First-principles data

With GGA-PBEsol, we obtain for cubic Li2AuSn (F-43m, no. 216) (in the Li2CuSn lattice) a N(E) within ~0.2 eV of EF of 0.226 states/eV per atom and an average band velocity magnitude at EF of 11.26 10⁵ m/s.

With PET-OMat-S (machine-learned potential), we obtain for hexagonal InCu2Sb (P-6m2, no. 187) (remark: without LO-TO splitting) a highest optical phonon frequency at Γ of 222 cm⁻¹.

Calculations on tetragonal MgSnP (P4/nmm, no. 129) with r²SCAN+D3(BJ) yield a N(E) within ~0.2 eV of EF of 0.161 states/eV per atom.

With GGA-PBE, we obtain for rutile RhO2 (in the IrO2 lattice) a N(E) within ~0.2 eV of EF of 0.626 states/eV per atom.

With GGA-PBEsol, we obtain for rock-salt RbH (Fm-3m) (remark: without LO-TO splitting) a highest optical phonon frequency at Γ of 432 cm⁻¹.

With PET-OMAD-S (machine-learned potential), we obtain for D022 VAl3 a c44 of 90.75 GPa, a VRH Poisson's ratio of 0.187, a vL (polycrystal) of 7.881 km s⁻¹, a transverse elastic wave velocity in the polycrystal of 4.892 km s⁻¹ and a Debye temperature ΘD from the average sound velocity of 660.1 K.

With GGA-PBEsol, we obtain for Tl (P63/mmc) an incompressibility of 37 GPa. Measurements on Tl (P63/mmc) find a bulk modulus of 35.9 GPa (hcp).

With GGA-PBE, we obtain for AuCu3-type YIn3 (Pm-3m) (on the lattice of YSn3) (remark: doubtful) a N(E) within ~0.2 eV of EF of 0.457 states/eV per atom.

Calculations on GaAl2N3 (I4/mmm) (-2.25% biaxial strain in the (100) plane) with DFT-LDA (remark: doubtful) yield a directional harmonic mean hole mass ⟨1/mh*⟩⁻¹ of 0.687 m₀.

With GLLB-SC, we obtain for γ-CuI (F-43m) a me* of 0.17 m₀. Experimentally, it has an electron mass of 0.33 m_e (from emission band temperature shift, exciton-electron collision emission).

Calculations on tetragonal KLiF2 (P4/mmm, no. 123) with GGA-PBEsol yield a Debye temperature ΘD from the average sound velocity of 426.5 K.

Calculations on zinc-blende BP (F-43m) (at 12 GPa) with PET-MAD-S 1.6 (machine-learned potential) yield a Tr(κL)/3 at 300 K of 634.5 W/m-K and an average κL at 300 K (isotopically pure) of 715.5 W/m-K. Measurements on BP (zincblende, F-43m) at ambient pressure find a thermal conductivity of 4.6 W/(cm K).

With revTPSS, we obtain for rock-salt TaC (Fm-3m, no. 225) a N(E) within ~0.2 eV of EF of 0.307 states/eV per atom and an average band velocity magnitude at EF of 9.856 10⁵ m/s.

With GGA-PBEsol, we obtain for cubic CrW3 (Fm-3m, no. 225) a N(E) within ~0.4 eV of EF of 0.566 states/eV per atom, a Hill-averaged shear modulus GH of 143.2 GPa, a VRH-averaged elastic modulus E of 372.1 GPa, an ω_max(Γ) of the simulation cell of 252.6 cm⁻¹, a mixing energy relative to Cr and W in the Im-3m structure of 63.03 meV/atom and a VRH Poisson's ratio of 0.299.

With SCAN, we obtain for tetragonal GaBAs2 (P-4m2, no. 115) a volume of 18 A^3/atom.

With GGA-PBE, we obtain for L12 ZrAl3 (remark: without LO-TO splitting) a highest optical phonon frequency at Γ of 319 cm⁻¹.

With r²SCAN+rVV10, we obtain for tetragonal LaRh2Ge2 (I4/mmm, no. 139) a N(E) within ~0.2 eV of EF of 0.492 states/eV per atom.

Calculations on NaCl-type SrS with r²SCAN yield a volume of 28 A^3/atom. In experiments on it, the volume is 27.27 Å³/atom (diffraction).

With GGA-PBEsol, we obtain for anti-CdI2-type Ag2F a volume of 14 A^3/atom. Measurements on it find a volume of 14.56 Å³/atom (diffraction).

Calculations on AlB2-type TiB2 (P6/mmm, no. 191) with GGA-PBEsol yield a N(E) within ~0.4 eV of EF of 0.130 states/eV per atom, a Hill-averaged shear modulus GH of 269.6 GPa, a VRH-averaged elastic modulus E of 604.3 GPa, a c11 of 676.0 GPa, a c12 of 71.68 GPa and a c13 of 110.5 GPa. As measured, TiB2 (P6/mmm) has a shear modulus of 259 GPa (ceramic, extrapolated to zero porosity), a Young's modulus of 540 GPa (ceramic, hot pressed), a C11 of 690 GPa (single crystal), a C12 of 48 GPa (single crystal, dynamic resonance) and a C13 of 98.4 GPa (single crystal, 300 K, rectangular parallelepiped resonance).

Calculations on tetragonal Sc2InN3 (I4/mmm, no. 139) (-2.4% [001] uniaxial strain) with PBEsol on HSE06 bands+SOC yield an electron mobility (directional average, 300 K) of 289.5 cm²/(V s), a longitudinal electron mobility (parallel to stress, 300 K) of 0.767 cm²/(V s), a mean transverse electron mobility (⊥ to the loading axis, 300 K) of 433.8 cm²/(V s) and a μp (∥ stress, 300 K) of 15.99 cm²/(V s).

With GGA-PBEsol, we obtain for alpha-Zr (P63/mmc, no. 194) (external pressure of 2 GPa) (remark: without LO-TO splitting) a highest optical phonon frequency at Γ of 171 cm⁻¹.

With PET-OMAD-S (machine-learned potential), we obtain for rhombohedral MgGeO2 (R-3m, no. 166) a lowest zone-centre optic mode frequency (negative when imaginary) of -88.12 cm⁻¹.

With GGA-PBEsol, we obtain for trigonal SiC (P3m1, no. 156) (remark: without LO-TO splitting) a highest optical phonon frequency at Γ of 915 cm⁻¹. As measured, SiC (3C (zinc blende), F-43m) has a highest zone-centre phonon of 797.5 cm⁻¹ (292 K, FTIR reflectance).